Formula; Space group; System; Functional; Remark; Result; experimental value
Hf2TaC3; P-3m1; -; DFT-PBEsol; -; atomic volume 11.7 A^3/atom; -
zinc-blende Sn0.5Ge0.5; -; -1.5% biaxial strain in the (001) plane; revPBE; -; electronic density of states near the Fermi level (within about 0.2 eV) 0.024 states/eV per atom; -
TiTa2C3; P-3m1; on the lattice of ZrTa2C3; DFT-PBE; -; electronic density of states near the Fermi level (within about 0.2 eV) 0.331 states/eV per atom; -
rock-salt CaS; Fm-3m; -; GW (G0W0@PBEsol); -; calculated band gap 4.00 eV; band gap 4.43 eV (roughly, an indirect gap between Γ and X, at an unstated temperature)
Nb2VN3; P-6m2; -; DFT-PBEsol; -; ρλ along the c-axis 94.28 10⁻¹⁶ Ω m²; -
ReP2; P63/mmc; -; DFT-r2SCAN; without LO-TO splitting; ω_max(Γ) 408 cm^-1; -
rock-salt BaSe; Fm-3m; -0.5% biaxial strain in the (001) plane; HSE06@PBE; -; calculated direct band gap 2.921 eV; unstrained BaSe (NaCl type, Fm-3m): smallest direct gap 3.66 eV (single crystal, 2 K, direct gap at X point)
BaGaSiH; P3m1; -; HSE06@PBE; -; calculated direct band gap 1.510 eV; -